## ordered Al₀.₂₅Ga₀.₇₅Te₀.₅Se₀.₂₅S₀.₂₅ [P3m1, trigonal]
PBE+D3(BJ) results
reciprocal of the direction-averaged inverse hole effective mass: 0.349 m0
ΔH_mix relative to Ga₄Te₂SeS (P3m1) and Al₄Te₂SeS (P3m1): 13.07 meV per atom

## (110)-oriented ordered InP₀.₅As₀.₅ surface [I4̄2d, tetragonal], thickness t = 8.5 Å
HSE06@PBE results
conduction band minimum below the vacuum level: 3.7 eV

## ilmenite-type nickel titanium oxide
DFT (PBEsol) results
largest atomic spin magnetic moment: 1.485 μ_B
measured: ordered moment = 2.25 μB (powder, for Ni, neutron diffraction)

## (100)-oriented tetragonal rutile vanadium dioxide surface, thickness t = 9.1 Å
DFT-LDA results
surface energy per unit area: 1.0 J m-2

## ordered Zr₀.₅Ti₀.₅Si [Pmc2₁, orthorhombic], substitutional As impurity at the Si site (next to 2 Si, 3 Ti and 4 Zr), site fraction 1/16
MACE-MPA-0 (machine-learned potential) results
ΔE_sub: 0.1 eV

## CdI2-type MgI2 [P-3m1], neutral Mg vacancy, 27-atom cell
PBE+D3(BJ) results
remark: doubtful: the moment doesn't fit the electron count, so bands are partly filled on this k-mesh
net spin magnetization integrated over the cell: 1.408 μ_B
largest atomic spin magnetic moment: 0.132 μ_B

## ordered Sn₀.₂₅Si₀.₁₂₅Ge₀.₆₂₅ [P3m1, trigonal]
r2SCAN meta-GGA results
mass density: 5.152 g/cm^3
mean nearest-neighbour (NN) spacing: 2.504 Å
lattice parameter a: 4.141 Å
unit cell dimension c: 13.64 Å
Ge–neighbour distance averaged over the 4 closest atoms: 2.538 Å
Si–neighbour distance averaged over the 4 closest atoms: 2.472 Å

## Pd₃PtGe₂Si₂ [Pm, monoclinic]
MACE-MPA-0 (machine-learned potential) results
K0: 132 GPa

## rutile titania, substitutional Ag impurity at the Ti site, site fraction 1/16
DFT-LDA results
computed largest Eg near the Fermi energy: 1.046 eV
computed highest occupied to lowest unoccupied eigenvalue gap: 0.023 eV
measured: undoped TiO2 (rutile, P42/mnm): band gap = 3.05 eV (298 K)

## TlInP₂ [R3m, rhombohedral]
r²SCAN+SOC results
computed band gap: 0.0 eV

## (010)-oriented ordered Ga₀.₅Al₀.₅Sb surface [Cm, monoclinic], thickness t = 8.3 Å
DFT (PBEsol) results
mean nearest-neighbour (NN) spacing: 2.714 Å
film thickness measured between the outermost atomic centers: 6.406 Å
shortest interatomic distance: 2.601 Å

## ordered Ga₀.₅Al₀.₅As [P3m1, trigonal], neutral As-on-Ga antisite defect (site 1 of 3), cell size N_atoms = 48
DFT (PBE) results
remark: doubtful
net spin magnetization integrated over the cell: 0.009 μ_B

## (110)-oriented L21 TiFe₂Sn surface, thickness t = 8.4 Å
DFT-LDA results
density of states N(E) averaged over approximately EF ± 0.2 eV: 1.035 states/eV per atom
spin polarization around the Fermi energy: -47.26 %
largest atomic spin magnetic moment: 0.969 μ_B

## Ni [Fm-3m], (001) surface, 5.2 Å film
WC results
remark: doubtful: it includes the strain energy of another functional's geometry
surface energy per unit area: 2.6 J m-2
measured: Ni (Fm-3m): mean surface energy = 2.28 J/m² (solid-vapor surface)

## (110)-oriented MnZn surface [Pm3̄m, cubic], thickness t = 17.0 Å
DFT (PBE) results
remark: not the ground state
density of states N(E) averaged over approximately EF ± 0.2 eV: 0.671 states/eV per atom
largest atomic spin magnetic moment: 3.405 μ_B

## Fe3Sn [Fm-3m], (110) surface, 8.4 Å film
DFT (PBEsol) results
work function φ: 4.6 eV

## CoNiCuAl [I4̄m2, tetragonal], neutral Co-on-Al antisite defect, 32-atom cell, μi = μi(pure element)
r2SCAN meta-GGA results
remark: doubtful: it includes the strain energy of another functional's geometry
defect formation enthalpy ΔHf: 0.8 eV

## AlSb [F-43m], (110) surface, 8.7 Å film
RPBE+D3 results
conduction band minimum below the vacuum level: 3.8 eV
measured: electron affinity = 3.65 eV (single crystal, (110) face, photoelectric threshold minus gap)

## ZrFe₆Si₆ [P6/mmm, hexagonal]
DFT-LDA results
remark: not the ground state; doubtful: it includes the strain energy of another functional's geometry
formation energy: -0.6 eV atom⁻¹

## wurtzite AlP [P63mc], (11-20) surface, 9.7 Å film
revTPSS results
remark: doubtful: it includes the strain energy of another functional's geometry
surface energy per unit area: 0.8 J m-2

## Mg₃ZnN [R3̄m, rhombohedral], neutral N monovacancy, cell size N_atoms = 40
DFT (PBE) results
mean outward NN displacement Δr around the defect: 0.048 Å
greatest distance moved by any host atom: 0.083 Å

## magnesium germanium nitride [P3m1, trigonal]
PET-OMat-S (machine-learned potential) results
V/N: 12 Å³ per atom

## (010)-oriented In₂GaN₂As surface [Imm2, orthorhombic], thickness t = 5.6 Å
r2SCAN meta-GGA results
computed band gap: 0.0 eV

## (101̄0)-oriented 2H-zinc(II) sulfide surface, thickness t = 13.3 Å
r2SCAN meta-GGA results
ionization potential: 6.3 eV
measured: ZnS (phase not stated): ionisation energy = 7.5 eV (photothreshold)

## Al4In4Te2Se3S3 [P3m1]
DFT-LDA results
remark: doubtful: the gap is so narrow that the bands may be crossed or inverted
computed band gap: 0.0 eV

## CdHgZr₂P₃Cl₃ [Cm, monoclinic]
PBE+D3(BJ) results
mass density: 5.113 g/cm^3
mean nearest-neighbour (NN) spacing: 2.572 Å
lattice parameter a: 17.79 Å
b-axis lattice constant: 3.773 Å
unit cell dimension c: 6.764 Å
angle β between the conventional lattice vectors a and c: 96.21 °

## HfSSe [P3m1], neutral Cu interstitial, 36-atom cell, from the pure elements
PBE+rVV10L results
remark: doubtful: it includes the strain energy of another functional's geometry
defect formation enthalpy ΔHf: 0.4 eV

## (110)-oriented FePtGa₂ surface [P4/mmm, tetragonal], thickness t = 6.3 Å
SevenNet-0 (machine-learned potential) results
surface energy per unit area: 1.0 J m-2

## ordered GaTe₀.₅Se₀.₅ [P3̄m1, trigonal], 2D sheet, layer count 1
PBE0@PBE results
computed band gap: 2.6 eV
measured: GaTe0.5Se0.5 (alloy, monoclinic, C2/m): band gap = 1.8 eV (nanostructure, photoluminescence)

## Ni₃In₂Bi₂ [C2/m, monoclinic]
MACE-MPA-0 (machine-learned potential) results
remark: without LO-TO splitting
highest optical phonon frequency at Γ: 178 1/cm

## (112̄0)-oriented ordered AlP₀.₅Sb₀.₅ surface [R3m, rhombohedral], thickness t = 16.6 Å
DFT (PBEsol) results
ionization potential: 4.8 eV

## (101̄0)-oriented Al₅GaN₆ surface [P31m, trigonal], thickness t = 14.1 Å
DFT (PBEsol) results
surface energy per unit area: 2.4 J m-2